ScSeBr (Pmmn, no. 59)
functional: r²SCAN+rVV10
mean atomic volume: 26.7 Å3/atom

Mg2InCr3S8 (R-3m)
functional: DFT-r2SCAN
density: 3.46 g/cm³
energy above the convex hull of competing phases: 18 meV/atom
crystal binding energy relative to isolated atoms: 4.03 eV atom⁻¹

ZrBrCl (P21/m, no. 11)
functional: r²SCAN+rVV10
mean atomic volume: 24.7 Å3/atom

V4OF6 (P4/mmm, no. 123)
functional: r²SCAN+U
FM stabilisation energy against the most favourable competing order: -188 meV per magnetic atom

ReBe2 (Fd-3m, no. 227)
functional: DFT-PBE
theoretical energy gap: 0.00 eV

Mn2ScSbO6 (R3, no. 146)
functional: DFT-HSE06
theoretical minimum direct band gap: 3.65 eV

PbHgF4 (P4/mmm)
functional: DFT-r2SCAN
mean atomic volume: 15.6 Å3/atom

LiBa4B3N6 (R3m, no. 160)
functional: DFT-r2SCAN
density: 4.54 g/cm³
energy above the convex hull of competing phases: -7 meV/atom
crystal binding energy relative to isolated atoms: 5.27 eV atom⁻¹
experimental value: LiBa4B3N6 (cubic, Im-3m): density = 4.564 g/cm³ (X-ray density)

aluminium orthoborate (Pbcn, no. 60)
functional: r²SCAN0
mean atomic volume: 7.9 Å3/atom
experimental value: AlBO3 (R-3c): volume = 7.91 Å³/atom (diffraction)

AgAlSi2P4 (I-42m, no. 121)
functional: r²SCAN+rVV10
mean atomic volume: 19.4 Å3/atom

BeMnSiO4 (I-4, no. 82)
functional: r²SCAN+U
max. atomic moment: 4.16 Bohr magnetons
magnetisation μ0M: 0.00 T
FM stabilisation energy against the most favourable competing order: -7.1 meV per magnetic atom

SrHg2Tl (Fm-3m, no. 225)
functional: DFT-r2SCAN
net magnetization: 0.00 Bohr magnetons per atom